First-principles data

Pb$_{7}$Ge$_{9}$ [P3m1]
functional: PET-OMAD-S (machine-learned potential)
remark: without LO-TO splitting
highest zone-center phonon: 226 cm⁻¹

NaMgAs [F-43m]
functional: PET-OMat-S (machine-learned potential)
volume: 23.5 Å³ per atom
experimental value: NaMgAs (P4/nmm): volume 23.18 Å³/atom (diffraction)

LaAgSi [I4$_{1}$md], +2.4% equibiaxial strain in (001), other strain components zero
functional: DFT (PBEsol)
density of states within about 0.2 eV of the Fermi level: 0.830 states/eV per atom
energy relative to the unstrained cell: 14.04 meV/atom
mean in-plane stress, positive in tension: 3.848 GPa

Y$_{2}$Ir$_{2}$In [Immm]
functional: optB88-vdW
calculated band gap: 0.00 eV

Sr$_{2}$AuBiO$_{6}$ [C2/m], +1.6% equibiaxial strain in (010), other strain components zero
functional: HISS
calculated smallest direct gap: 3.523 eV

W$_{5}$NbAl$_{2}$ [P$\bar{4}$m2]
functional: DFT (PBEsol)
density of states within about 0.2 eV of the Fermi level: 0.294 states/eV per atom
shear modulus (Hill average): 141.4 GPa
Young's modulus (Hill average): 357.5 GPa
elastic constant C11: 507.2 GPa
elastic constant C12: 124.0 GPa
elastic constant C13: 131.2 GPa

ZnCd$_{5}$S$_{2}$Te$_{4}$ [P3m1]
functional: PET-MAD-S 1.6 (machine-learned potential)
bulk modulus: 45 GPa

MgZnTe2 [P-4m2], +2.4% uniaxial strain along [001]
functional: DFT-LDA
energy relative to the unstrained cell: 1.763 meV/atom
uniaxial stress, positive in tension: 0.822 GPa

Mg$_{2}$Cd$_{4}$SeTe$_{5}$ [P3m1]
functional: GAM
calculated band gap: 0.59 eV

Zr$_{3}$IrAu$_{2}$Zn$_{3}$ [P$\bar{6}$2m]
functional: BEEF-vdW
density of states within about 0.2 eV of the Fermi level: 0.701 states/eV per atom

CsRbHOCl [P1], +0.75% isotropic strain within the (001) plane
functional: GAM
lowest optical phonon at the zone centre (negative if imaginary): 36.00 cm⁻¹

MgSe [R3m], -0.8% uniaxial strain parallel to [1$\bar{1}$00]
functional: r2SCAN meta-GGA
mean transverse strain: 0.274 %

LiBeAs [P4/nmm], -1.5% isotropic strain within the (100) plane
functional: DFT (PBEsol)
lowest optical phonon at the zone centre (negative if imaginary): 112.3 cm⁻¹
mean lattice thermal conductivity at 300 K: 12.30 W/(m K)
lattice thermal conductivity across the c axis at 300 K: 14.81 W/(m K)
lattice thermal conductivity along the c axis at 300 K: 7.290 W/(m K)
mean lattice thermal conductivity at 300 K with a single isotope of each element: 12.33 W/(m K)

Pb$_{4}$HgS$_{3}$Se$_{2}$ [I4mm]
functional: r2SCAN meta-GGA
volume: 26.8 Å³ per atom

Hf$_{2}$ZnGa [Fm$\bar{3}$m]
functional: DFT (PBEsol)
volume: 17.5 Å³ per atom

SnGe$_{4}$ [Imma], +1.2% isotropic strain within the (100) plane
functional: DFT (PBEsol)
lowest optical phonon at the zone centre (negative if imaginary): 46.50 cm⁻¹

ScZr$_{2}$Al$_{6}$ [P6/mmm]
functional: PET-OMat-S (machine-learned potential)
shear modulus (Hill average): 63.69 GPa
Young's modulus (Hill average): 157.2 GPa
elastic constant C11: 180.5 GPa
elastic constant C12: 62.23 GPa
elastic constant C13: 61.63 GPa
elastic constant C33: 155.9 GPa

scheelite LuNbO4 [I41/a]
functional: DFT (PBEsol)
static dielectric constant: 23.2
experimental value: LuNbO4 (C2/c): static permittivity 17.4 (ceramic, microwave frequency (GHz))

AgMnInTe3 [P1], -3% biaxial strain in the (100) plane
functional: r2SCAN meta-GGA
calculated band gap: 0.85 eV

VMnAl$_{2}$ [F$\bar{4}$3m]
functional: DFT (PBEsol)
volume: 12.6 Å³ per atom

La$_{4}$Ga$_{2}$O [I4/mmm]
functional: HSE06 hybrid DFT
formation energy: -1.19 eV per atom

CdIn$_{2}$SiAs$_{2}$P$_{2}$ [Fmm2]
functional: HSE06 hybrid DFT
formation energy: -0.28 eV per atom

Hf3NbN3 [R3m]
functional: SevenNet-0 (machine-learned potential)
bulk modulus: 202 GPa

MgGa$_{2}$S$_{3}$Te [P1]
functional: PET-OMat-S (machine-learned potential)
elastic Debye temperature: 258.9 K